Simulation summary

Within SevenNet-l3i5 (machine-learned potential), ZnLaScO4 (I4mm) is found to have a lowest zone-center optical phonon frequency (negative if imaginary) of -196.6 cm⁻¹. Within vdW-DF-cx, MnPtTe2 (Pmma) is found to have a magnetic moment of 0.81 μB per atom. Within RPBE, LiAg2Cd (Fm-3m) is found to have an average volume per atom of 18.9 Å³/atom. Bi2O3 (Fd-3m) was studied in r²SCAN+D3(BJ), where its average volume per atom equals 17.5 Å³/atom. Measurements on Bi2O3 (P-421c) find a volume of 16.88 Å³/atom (diffraction).